- Bi12ScO20 in I23: DFT-r2SCAN density 9.07 g/cm³, energy above competing phases 47 meV/atom, cohesive energy 4.09 eV/atom, states at Fermi level 0.35 per eV per atom
- SrCu2O3 in Cmmm: r2SCAN+U with independent particles and r2SCAN+U's gap, at long wavelengths long-wave birefringence by independent particles 0.942, long-wave refractive index by independent particles 2.45
- stannite Cu2ZnGeS4: a photodiode's simulation (drift-diffusion, with HSE06's gap and carriers and r2SCAN's spectrum) bandwidth-efficiency product 0.00 GHz, quantum efficiency at 980 nm 0.00 %
- Cu2CdO4(110) surface in I4_1/a: r2SCAN+U+rVV10 surface energy 1.57 J/m²
- Rb3Ag3P2 in R-3m: DFT-r2SCAN formation energy -0.40 eV per atom
- V2O3(OH)2 in C2/m: DFT-HSE06 calculated band gap 2.22 eV; vs measured: V2O3(OH)2 (C2/m): optical gap = 1.2 eV (nanostructure, absorption onset from reflectance)
- AgCuCdSiS4 in I-4: DFT-HSE06 calculated least direct gap 2.12 eV
- Fe(SO4)F in C2/c: r2SCAN+U shear modulus 45 GPa, Young's modulus 109 GPa
- CsNa6Hg4 in P4/mmm: DFT-r2SCAN density 4.33 g/cm³, energy above competing phases 53 meV/atom, cohesive energy 0.97 eV/atom, states at Fermi level 0.36 per eV per atom
- Sc7Al3 in Cmmm, wavelength: 800, thickness: 10: DFT-r2SCAN yellowness b* 10, chroma C* 10, share of sunlight that a flat surface absorbs 42 %, transmittance of daylight through a film 10 nm thick 34 %, width of the hyperbolic range of photon energy 0.00 eV, contrast of the reflectance between polarisations at 800 nm 6 points
- RhGa5 in I4/mcm: r2SCAN, with independent particles film's extinction coefficient k at 193 nm 2.45, film's refractive index n at 193 nm 0.96, thickness for an optical density of 3 at 193 nm 46 nm
- Fe5Pd7 in C2/m: DFT-r2SCAN largest atomic moment 3.43 μB, magnetisation 1.24 T, size of the spin polarisation at Fermi level 61 %, lead of parallel spins over the best other order 28 meV per magnetic atom